Calculations on ordered Si₀.₅Ge₀.₅ (space group No. 156) with GW (G₀W₀@PBEsol) yield a calculated band gap of 0.83 eV. Measurements on Si0.5Ge0.5 (alloy, amorphous) find an optical gap of 1.45 eV (film, hydrogenated a-Si,Ge:H, about 50 at.% Ge, glow discharge, Tauc plot). Calculations on 3R-MoSSe (space group No. 160) with GW (G₀W₀@PBE) yield a calculated band gap of 0.96 eV. As measured, MoSSe (P3m1) has an optical gap of 1.78 eV (film, 1 layer, 0 K, photoluminescence of the neutral exciton). With HSE06, we obtain for CsCuCl₃ (caesium copper trichloride) (space group No. 20) ((001) plane strained biaxially by +1%, remaining dimensions unchanged) a calculated band gap of 0.74 eV. Measurements on CsCuCl3 (perovskite) find an optical gap of 2.2 eV (film, direct, UV-Vis Tauc plot). With HSE06+D3(BJ), we obtain for Cs₂TlInBr₆ (space group No. 225) (under 1.5 GPa) a calculated band gap of 1.92 eV. With HSE06@PBE, we obtain for Hf₃SnO₈ (space group No. 12) a calculated band gap of 4.57 eV. Calculations on Ta2O5 (space group Pmmn) with LAK yield a calculated band gap of 3.16 eV. Measurements on Ta2O5 (phase not stated) find a band gap of 3.9 eV. Calculations on Sr₂HfMoN₄ (space group No. 12) with revPBE yield a calculated band gap of 0.00 eV. With HSE06@PBE, we obtain for GeSi3O8 (space group C2/m) a calculated band gap of 6.22 eV. With PBE0@PBE, we obtain for Cs₂O₆IBr (space group No. 8) ((001) plane strained biaxially by -3%, remaining dimensions unchanged) a calculated band gap of 4.85 eV. Calculations on PdNi₂ (space group No. 71) (uniaxially strained by +1.5% along [001]) with PBEsol yield a calculated band gap of 0.00 eV. Calculations on a 2D slab of NbTe₂ (niobium(IV) telluride) with SCAN yield a calculated band gap of 0.00 eV. With PBE0@PBE, we obtain for Ba₂PbAs₂ (space group No. 36) a calculated band gap of 1.08 eV. With HSE06, we obtain for SC16 aluminium arsenide a calculated band gap of 0.92 eV. In the lab, AlAs (F-43m) shows a band gap of 2.16 eV (approximate). With HSE06@PBE, we obtain for cristobalite-type BAsO4 (space group I-4) a calculated band gap of 6.31 eV. Calculations on Tl₂InGaSe₄ (space group No. 121) (uniaxial strain ∥ [001]: +4.5%, transverse dimensions constant) with r²SCAN yield a calculated band gap of 1.23 eV. Calculations on NaAu₇O₄ (space group No. 12) with PBE yield a calculated band gap of 0.57 eV. With LDA, we obtain for Cs₂WI₆ (space group No. 225) a calculated band gap of 0.00 eV. Calculations on Na₂CoSnO₄ (space group No. 12) ((001) plane strained biaxially by +2%, remaining dimensions unchanged) with r2SCAN+rVV10 yield a calculated band gap of 1.13 eV. With HSE06+D3(BJ), we obtain for GeSi₆C₇ (space group No. 160) a calculated band gap of 2.58 eV. With HSE06, we obtain for a 2D slab of Bi₂InSbTe₆ a calculated band gap of 1.02 eV. Calculations on GeSi4C7 (space group P-6) (+1.5% shear strain between [11-20] and [1-100]) with HSE06@PBE yield a calculated band gap of 0.78 eV. Calculations on NaLaHfSnO₆ (space group No. 82) (uniaxially strained by -0.8% along [110]) with PBE0@PBE yield a calculated band gap of 7.01 eV. Calculations on Hf3CN2 (space group Immm) with PBEsol yield a calculated band gap of 0.00 eV. Calculations on a 2D slab of BiCl₃ (bismuth(III) chloride) (at the lattice parameters of YCl₃) with HSE06 yield a calculated band gap of 4.43 eV.